We ran PBEsol on AlBa2Zn (R3m) and found that its formation energy is -0.14 eV/atom.

We ran PBEsol on CCr2LaLuSi2 (Cmcm) and found that its volume is 16.4 Å³/atom.

When the (010) surface of Rb2Na3Br5 (C2/m) (8.9 Å film) is calculated with r²SCAN, the surface energy is 0.25 J/m2.

When the (11-20) surface of Co2NiAl4 (R3m) (5.4 Å film) is calculated with r²SCAN, the density of states within about 0.2 eV of the Fermi level is 0.454 states/eV per atom, the spin polarisation near the Fermi level is -7.00 % and the largest spin moment on one atom is 1.743 μB.

We ran r²SCAN on Mo on the Ti site in NTi3Zn3 (Fd-3m) (sublattice concentration 1/12) and found that its density of states within about 0.4 eV of the Fermi level is 0.604 states/eV per atom.

When Cl on the S site in Ag3SSe3V (R3m) (sublattice concentration 1/4) is calculated with LAK (remark: doubtful: it includes the strain energy of another functional's geometry), the substitution energy is -0.48 eV.

We ran PET-OMat-S (machine-learned potential) on Nb6PbSn (Pm-3) and found that its volume is 19.2 Å³/atom.

When a neutral missing Au atom in Al3AuPt2Zr3 (P31m) (54 atoms per supercell, pure elements as reference) is calculated with PBEsol, the formation energy is 2.68 eV.

We ran r²SCAN+D3(BJ) on a neutral Ge vacancy (site 2 of 2) in GeC (P2/m) (32-atom cell, Ge-rich) (remark: doubtful: the cell, or its vacuum, may be too small for this result) and found that its formation energy is 2.78 eV.

We ran HSE06 on a neutral H interstitial in Hf3NbV8 (Cm) (36-atom cell) (remark: doubtful: the cells may differ in a second way, such as a distortion that only some of them made, so their differences needn't come from the stated change) and found that its density of states within about 0.4 eV of the Fermi level is 1.148 states/eV per atom.

We ran MN12-SX on rhombohedral lanthanum gallium oxide (R-3c) and found that its theoretical widest gap near the Fermi level is 5.901 eV and its theoretical gap between filled and empty levels is 5.901 eV. In the lab, LaGaO3 (Pnma) shows a band gap of 4.4 eV.

We ran WC on Cu on the Mo site in AlB2-type molybdenum diboride (25% Cu doping) and found that its density of states within about 0.4 eV of the Fermi level is 0.435 states/eV per atom.

We ran PBEsol on Cd on the Zn site (next to 4 S) in ordered Mg0.5Zn0.5S0.75Se0.25 (R3m) (sublattice concentration 1/8) and found that its substitution energy is 0.30 eV.

We ran HSE06 on Ti2NbVSi4 (Pmmm) and found that its density of states within about 0.4 eV of the Fermi level is 0.374 states/eV per atom.

We ran LDA on the (100) face of IrPd3Pt4 (I4/mmm) (7.8-Å-thick slab) and found that its density of states within about 0.2 eV of the Fermi level is 1.732 states/eV per atom.

When a thin film exposing the (111) face of CoPt3 (~11 Å thick) is calculated with PBEsol, the net magnetic moment is 0.72 μB/atom.

We ran r²SCAN on the (110) face of AlNbTiW (F-43m) (9.0-Å-thick slab) and found that its mean distance to the nearest neighbour is 2.699 Å, its distance between the film's outermost nuclei is 6.834 Å and its shortest distance between two atoms is 2.622 Å.

When a neutral Sc vacancy (site 2 of 2) in Sc3Ga2Al3P8 (Cmm2) (32-atom cell) is calculated with r²SCAN (remark: doubtful: the cell, or its vacuum, may be too small for this result), the net spin moment of the cell is 0.332 μB and the largest spin moment on one atom is 0.066 μB.

We ran LDA on Sc3Y4 (I4/mmm) and found that its theoretical band gap is 0.00 eV.

We ran HSE06 on MgRhSi2 (Cmcm) and found that its theoretical band gap is 0.00 eV.

We ran revM06 on AlIn5PSb5 (P1) and found that its theoretical widest gap near the Fermi level is 1.823 eV and its theoretical gap between filled and empty levels is 1.823 eV.

We ran r²SCAN on the (100) face of Ni2PtZr2 (P4/mbm) (6.9-Å-thick slab) and found that its surface energy is 2.17 J/m2.

When Sn on the Si site in HfSiW (Pnma) (sublattice concentration 1/8) is calculated with PBEsol, the density of states within about 0.4 eV of the Fermi level is 0.409 states/eV per atom.

We ran TPSS on InAl5Sb5As (Pm) and found that its theoretical band gap is 0.85 eV.